DFT results

Crystal & Symmetry & System & Functional & Result & observed \\
\hline
BaLa₄Si₃O₁₃ & P6₃, No. 173 & temperature: 300 & Boltzmann equation in the hybrid HSE06 & average κL at 300 K (HSE06, BTE) 1.38 W/m·K; lattice thermal conductivity along the least conductive direction at 300 K (BTE, HSE06) 1.37 W/m·K; κL,max/κL,min at 300 K (HSE06, BTE) 1.01; avg. phonon linewidth/frequency (300 K, BTE, HSE06) 4.18 %; relative coherence contribution to the lattice thermal conductivity at 300 K (BTE, HSE06) 35.17 % & - \\
TiAlGe & Cmcm, No. 63 & - & r2SCAN & average volume per atom 15.7 Å³/atom & - \\
Ag₃Ge₅P₆ & I-43m, No. 217 & gap: own, wavelength: 365, period: 100, width: 30, height: 150 & Meep, on r2SCAN with the gap of VASP's r2SCAN+rVV10 & wire grid polarizer contrast ratio at 365 nm 55.0 dB; 365 nm transmittance as a wire-grid polarizer 59 % & - \\
AcAs & Fm-3m, No. 225 & - & HSE06 & computed band-gap energy 0.43 eV & - \\
orpiment (As₂S₃) & - & temperature: 600, bands: hse06, doping: 21 & r2SCAN's bands fitted to HSE06's (with spin-orbit coupling) & bandgap of the input band structure (HSE06 with spin-orbit coupling, negative if the bands overlap) 2.71 eV & - \\
Nb₃VN₄ & P-6m2, No. 187 & - & Meep, on r2SCAN & wire grid polarizer contrast ratio at 365 nm 45.2 dB; 365 nm transmittance as a wire-grid polarizer 60 % & - \\
LiMoO₂ & F-43m, No. 216 & - & phonons at Γ and the response to a field (r2SCAN) & zero-frequency dielectric constant ε(0) given to AMSET 14.2; effective energy of the polar optical phonons 70 meV & - \\
Cu₃Co₂RhO₆ & C2/m, No. 12 & - & r2SCAN+U & rigidity modulus 63 GPa; Young's modulus 171 GPa & - \\
SrCl2F4 & Fddd & - & PBE0 & average volume per atom 17.8 Å³/atom & - \\
(11-1) NaSrCaGeN₃ surface & C2/m, No. 12 & - & r2SCAN & E_vac − E_VBM 2.88 eV & - \\
MgHfTe₂IBr & P3m1, No. 156 & - & r2SCAN+D4 & magnetic moment 0.00 Bohr magnetons per atom & - \\
Ag₂Mg₅Cd₃I₁₂Br₆ & P321, No. 150 & - & r2SCAN+rVV10 & average volume per atom 31.4 Å³/atom & - \\
(201) Bi₃S₄Cl surface & P2₁/m, No. 11 & - & r2SCAN & surface energy 0.17 J m-2 & - \\
NbMnCo₂ & Fm-3m, No. 225 & - & r2SCAN & bulk elastic modulus 189 GPa & - \\
KNbTe₂ & P31m, No. 157 & - & r2SCAN+rVV10 & bulk elastic modulus 44 GPa & - \\
MgCd₂ZnO₄ & Imma, No. 74 & - & r2SCAN & rigidity modulus 65 GPa; Young's modulus 172 GPa & - \\
(010) YZrRu surface & Pnma, No. 62 & - & PBEsol & surface energy 1.60 J m-2 & - \\
2H-MoSe₂ & - & - & full matrix elements in PBEsol, on HSE06's bands & electron mobility μe (full matrix elements) 160 cm²/Vs & - \\
MgMnTeO6 & P312 & - & r2SCAN+U & bulk elastic modulus 135 GPa & - \\
Rh5Ga5Sb & P3m1 & spin-orbit: if heavy & the Boltzmann equation for a metal (on r2SCAN's electron-phonon coupling, with PBEsol's spin-orbit correction) & phonon-limited electrical resistivity at 300 K (r2SCAN, including any spin-orbit correction) 25.93 μΩ·cm; ρph(300 K) along the best-conducting direction (r2SCAN, SOC-corrected where applicable) 20.88 μΩ·cm; resistivity anisotropy ρ_max/ρ_min (r2SCAN, with any spin-orbit correction) 2.40; electron λ_mfp (300 K, r2SCAN, any SOC correction applied) 13.9 nm; Drude transport lifetime τtr at T = 300 K 19.8 fs; electrical resistivity of a square nanowire 8 nm wide at 300 K (r2SCAN, with any SOC correction) 49.9 μΩ·cm & - \\
AlTa₇N₈ & Fm-3m, No. 225 & - & r2SCAN & fraction of incident solar radiation absorbed by a flat surface 18 %; visible light transmittance of a film 200 nm thick 0.00 %; Q_LSP (−ε′/ε″) at 555 nm 1.87; power reflection coefficient at 555 nm 81 %; ΔR between polarizations at 555 nm 0 points & - \\
TiV₂O₇ & C2, No. 5 & - & r2SCAN+U & computed minimum direct energy gap 2.30 eV & - \\
A15 W₃Si & - & - & r2SCAN & D_calc 16.22 g/cm³; cohesive energy Ec 7.20 eV atom⁻¹; density of states at the Fermi energy 0.382 per eV per atom & density 16.2 g/cm³ (X-ray) \\
LiAl(N₃)N & Pmn2₁, No. 31 & - & r2SCAN+rVV10 & magnetic moment 0.00 Bohr magnetons per atom & - \\
Ba₄SrO₄ & I4mm, No. 107 & - & r2SCAN & D_calc 5.55 g/cm³; E_hull (compound itself excluded from the hull) 99 meV per atom; cohesive energy Ec 4.78 eV atom⁻¹; density of states at the Fermi energy 0.30 per eV per atom & - \\
Lu₃PtAu₂Sn₃ & Imm2, No. 44 & - & r2SCAN & phonon-limited resistivity at 300 K along the most conductive direction (r2SCAN) 21.61 μΩ·cm; ratio of the largest to the smallest principal resistivity calculated with r2SCAN 1.05; Ziman resistivity ρe-ph at T = 77 K (r²SCAN) 4.06 μΩ·cm; phonon-limited temperature coefficient of resistivity α (r2SCAN, 300 K) 0.351 % per K; Drude mean free time of electrons at 300 K from the r2SCAN functional 20.3 fs; unscreened plasma frequency ωp from the r²SCAN functional 3.31 eV & - \\
(120) Cu₃GaS₄ surface & P222₁, No. 17 & - & r2SCAN & surface energy 0.55 J m-2 & - \\
WMn₂B₄ & Immm, No. 71 & - & r2SCAN & heat of formation -0.39 eV atom⁻¹ & - \\
Re₇Mn₂Cu & P-6m2, No. 187 & gap: HSE06, wavelength: 365, period: 100, width: 30, height: 150 & Meep, on r2SCAN & wire grid polarizer contrast ratio at 365 nm 39.2 dB; 365 nm transmittance as a wire-grid polarizer 64 % & - \\
Rb₃Zn₄As₄Br & P4/mmm, No. 123 & - & PBEsol & heat of formation -0.54 eV atom⁻¹ & - \\
K₂FeO₄ & Pnma, No. 62 & compare: mixture & RPBE against the same mixture relaxed again & RPBE formation energy with respect to the mixture of competing phases -237 meV per atom & - \\
GeI₂ & P6₃/mmc, No. 194 & - & r2SCAN+D4 & average volume per atom 36.2 Å³/atom & GeI2 (P-6m2): volume 32.94 Å³/atom (diffraction) \\